Calculated properties

PBE predicts that FePt in No. 221 (remark: not the ground state) has a volume per atom of 14.3 Å³ per atom. In experiments on FePt (P4/mmm), the volume is 13.70 Å³/atom (diffraction).

PBE+U gives KMn7O12 in No. 204 a volume per atom of 10.5 Å³ per atom.

rigid-ion Morse (force field) predicts that AlMgO4Sc in No. 160 (under 4 GPa pressure) has a volume per atom of 10.5 Å³ per atom.

SevenNet-l3i5 (machine-learned potential) gives Cl6Cs2Ta in No. 225 a volume per atom of 33.7 Å³ per atom. Experiment gives it a volume of 30.10 Å³/atom (200 K, diffraction).

PBE predicts that Ge4S7Sn3 in No. 12 has a volume per atom of 22.1 Å³ per atom.

PET-OMat-S (machine-learned potential) predicts that Heusler AlFe2V (-1.5% uniaxial strain parallel to [001]) has a volume per atom of 11.5 Å³ per atom.

PBE predicts that Co3Ga16Nd4 in No. 123 has a volume per atom of 18.5 Å³ per atom.

PET-OMat-S (machine-learned potential) predicts that FeNbO4 in Cmmm (remark: not the ground state) has a volume per atom of 11.6 Å³ per atom. In the lab, FeNbO4 (P2/c) shows a volume of 10.82 Å³/atom (diffraction).

rev-vdW-DF2 predicts that Ge2SbScTe5 in No. 156 ((0001) biaxial strain, ε = -2%) has a volume per atom of 28.4 Å³ per atom.

SevenNet-l3i5+D3(BJ) (machine-learned potential) predicts that PtS4Zr in No. 10 has a volume per atom of 19.4 Å³ per atom.

non-SCC DFTB (tight binding) gives 3C-SiC in F-43m a volume per atom of 10.5 Å³ per atom. Experiment gives SiC (F-43m) a volume of 10.35 Å³/atom (diffraction).

PBE gives Cs2Sn2Br3I3 in Pmmm a volume per atom of 45.8 Å³ per atom.